Hf1 S2 Sn1 Te2, ultrathin sheet, -3% in-plane uniaxial strain perpendicular to the shortest lattice vector; DFT (PBE); calculated band-gap energy: 0.00 eV
In6 N8 Si1 Zn1 (Pm); hybrid DFT (HSE06); calculated band-gap energy: 1.12 eV
K5NaSe3 (P-62m); DFT (r2SCAN); calculated band-gap energy: 1.63 eV
zinc-blende cadmium selenide, [001] axis strained uniaxially by +3%; B3LYP; calculated band-gap energy: 1.49 eV; vs experiment: unstrained CdSe (sphalerite, F-43m): band gap 1.7 eV (300 K, direct)
As1 Ba2 Cl2 Cs1 (P-6m2), [11-20] axis strained uniaxially by +0.75%; GW (G0W0@PBE); calculated band-gap energy: 1.76 eV
MoO<sub>3</sub> (molybdenum(VI) oxide) (Cmcm), -2.4% biaxial strain parallel to (010); rev-vdW-DF2 (remark: doubtful: the gap is so narrow that the bands may be crossed or inverted); calculated band-gap energy: 0.05 eV; vs experiment: unstrained MoO3 (orthorhombic alpha-MoO3, Pnma): band gap 3.2 eV
zircon-type YAsO4 (I41/amd); HSE06@PBE; calculated band-gap energy: 5.61 eV
InAlO3 (R3m); r2SCAN+rVV10; calculated band-gap energy: 2.60 eV